How well do first-principles methods describe lorenzenite (Na2Ti2Si2O9)?

Volume: calculated: r2SCAN+U 10.99 Å³/atom; HSE 11.01 Å³/atom; r²SCAN 10.97 Å³/atom | measured: 11.01 Å³/atom (diffraction); 11.04 Å³/atom (diffraction)
Density: calculated: HSE 3.44 g/cm³; r²SCAN 3.45 g/cm³; r2SCAN+U 3.44 g/cm³ | measured: 3.43 g/cm³ (lorenzenite); 3.46 g/cm³ (ramsayite, single crystal, natural mineral)